Crystal	Space group	System	Functional	Volume [Å³ per atom]	measured
BiF<sub>3</sub>	No. 150	treated as non-magnetic	r²SCAN0	12.7	BiF3 (Fm-3m): volume 12.10 Å³/atom (295 K, diffraction)
CdBiSb	No. 1	-	r²SCAN+rVV10	29.0	-